DFT results

* ZrNCl (space group R-3m), at 4.5 GPa: PBE+D3(BJ) cell parameter a 3.565 Å, lattice parameter c 26.18 Å, volumetric mass density 4.864 g/cc, avg. NN distance r_NN 2.311 Å, shortest Cl–X distance (X in the first shell) 2.717 Å, maximum first-shell bond length around chlorine 3.034 Å; vs measured: ZrNCl (R-3m) at ambient pressure: a = 3.605, c = 27.672 Å (single crystal, single-crystal X-ray diffraction)
* MoSi2-type OsAl₂, -1% equibiaxial strain in (110): DFT-PBEsol cell parameter a 3.148 Å, lattice parameter c 8.205 Å, volumetric mass density 9.975 g/cc, avg. NN distance r_NN 2.579 Å, shortest Os–X distance (X in the first shell) 2.579 Å, maximum first-shell bond length around osmium 3.148 Å; vs measured: unstrained OsAl2 (I4/mmm): a = 3.162, c = 8.302 Å
* zinc-blende AlP (space group F4̄3m, cubic): DFT-PBEsol cell parameter a 5.471 Å, volumetric mass density 2.351 g/cc, avg. NN distance r_NN 2.369 Å, P–neighbour distance averaged over the 4 closest atoms 2.369 Å; vs measured: a = 5.463 Å (298 K), density 2.4 g/cm³ (cubic, 300 K)
* antifluorite Li₂O: DFT-PBEsol cell parameter a 4.586 Å, volumetric mass density 2.058 g/cc, avg. NN distance r_NN 1.986 Å; vs measured: a = 4.61 Å (300 K, neutron diffraction), density 2.01 g/cm³ (fluorite, X-ray)
* YGa2 (space group P6/mmm): DFT-r2SCAN cell parameter a 4.173 Å, lattice parameter c 4.144 Å, volumetric mass density 6.069 g/cc, avg. NN distance r_NN 2.665 Å; vs measured: a = 4.217, c = 4.111 Å (AlB2 type)
* Ti₂AlN MAX phase: DFT-PBEsol cell parameter a 2.965 Å, lattice parameter c 13.53 Å, volumetric mass density 4.410 g/cc, avg. NN distance r_NN 2.250 Å, shortest N–X distance (X in the first shell) 2.062 Å, maximum first-shell bond length around nitrogen 2.062 Å; vs measured: a = 2.989, c = 13.614 Å (211 MAX phase), density 4.3 g/cm³ (H phase, from X-ray lattice parameters)
* beta-La: DFT-PBEsol cell parameter a 5.146 Å, volumetric mass density 6.772 g/cc, avg. NN distance r_NN 3.638 Å; vs measured: a = 5.3 Å (fcc), density 6.15 g/cm³ (fcc, 293 K)
* C15 ZrMo2 (space group Fd-3m), at 10 GPa: DFT-PBEsol cell parameter a 7.418 Å, volumetric mass density 9.213 g/cc, avg. NN distance r_NN 2.774 Å, shortest Mo–X distance (X in the first shell) 2.623 Å, maximum first-shell bond length around molybdenum 2.623 Å, volume strain ε_V -4.387 %; vs measured: ZrMo2 (C15 Laves, Fd-3m) at ambient pressure: a = 7.589 Å (polycrystal, X-ray diffraction), density 8605 kg/m³, or 8.605 g/cm³ (polycrystal, theoretical density from lattice constant, XRD)
* antifluorite Li₂Se, at a pressure of 1.5 GPa: DFT-PBEsol cell parameter a 5.861 Å, volumetric mass density 3.063 g/cc, avg. NN distance r_NN 2.538 Å, shortest Li–X distance (X in the first shell) 2.538 Å, maximum first-shell bond length around lithium 2.538 Å, volume strain ε_V -3.820 %; vs measured: Li2Se (antifluorite, Fm-3m) at ambient pressure: a = 6.017 Å; Li2Se (fluorite, Fm-3m) at ambient pressure: density 2.83 g/cm³ (X-ray)
* zinc-blende BeSe (space group F4̄3m, cubic), at a pressure of 20 GPa: DFT-PBEsol cell parameter a 4.835 Å, volumetric mass density 5.171 g/cc, avg. NN distance r_NN 2.094 Å, shortest Se–X distance (X in the first shell) 2.094 Å, maximum first-shell bond length around selenium 2.094 Å, volume strain ε_V -16.25 %; vs measured: BeSe (sphalerite, F-43m) at ambient pressure: a = 5.139 Å (298 K), density 4.315 g/cm³
* CaC₂-I (space group I4/mmm, tetragonal), at a pressure of 10 GPa: DFT-r2SCAN cell parameter a 3.679 Å, lattice parameter c 6.237 Å, volumetric mass density 2.522 g/cc, avg. NN distance r_NN 1.664 Å, shortest Ca–X distance (X in the first shell) 2.495 Å, maximum first-shell bond length around calcium 2.675 Å; vs measured: CaC2 (C11, CaC2 type, I4/mmm) at ambient pressure: a = 3.87, c = 6.37 Å (form stable below 480 C); CaC2 (tetragonal, I4/mmm) at ambient pressure: density 2.2 g/cm³
* epsilon-ZrH2 (space group I4/mmm), at 15 GPa: DFT-PBEsol cell parameter a 3.448 Å, lattice parameter c 4.113 Å, volumetric mass density 6.334 g/cc, avg. NN distance r_NN 2.007 Å, shortest Zr–X distance (X in the first shell) 2.007 Å, maximum first-shell bond length around zirconium 2.007 Å; vs measured: ZrH2 (I4/mmm) at ambient pressure: density 5.74 g/cm³; ZrH2 (tetragonal, I4/mmm) at ambient pressure: a = 3.52, c = 4.45 Å
* B2 CoAl (space group Pm3̄m, cubic): DFT-PBEsol cell parameter a 2.822 Å, volumetric mass density 6.345 g/cc, avg. NN distance r_NN 2.444 Å; vs measured: a = 2.87 Å (β, cP2), density 6.04 g/cm³ (given as specific gravity)
* rutile SnO₂, -0.5% equibiaxial strain in (001): DFT-PBEsol cell parameter a 4.747 Å, lattice parameter c 3.225 Å, volumetric mass density 6.888 g/cc, avg. NN distance r_NN 2.057 Å, shortest Sn–X distance (X in the first shell) 2.057 Å, maximum first-shell bond length around tin 2.071 Å; vs measured: unstrained SnO2 (cassiterite, P42/mnm): density 7 g/cm³ (synthetic); unstrained SnO2 (rutile, P42/mnm): a = 4.737, c = 3.186 Å (298 K)
* NaSbF₆ (space group Fm3̄m, cubic), at a pressure of 10 GPa: DFT-r2SCAN cell parameter a 7.787 Å, volumetric mass density 3.639 g/cc, avg. NN distance r_NN 1.884 Å, shortest Sb–X distance (X in the first shell) 1.862 Å, maximum first-shell bond length around antimony 1.862 Å; vs measured: NaSbF6 (Fm-3m) at ambient pressure: a = 8.184 Å (diffraction)
* CaPbF6 (space group Fm-3m): DFT-r2SCAN cell parameter a 8.639 Å, volumetric mass density 3.721 g/cc, avg. NN distance r_NN 2.094 Å; vs measured: a = 8.476 Å (diffraction)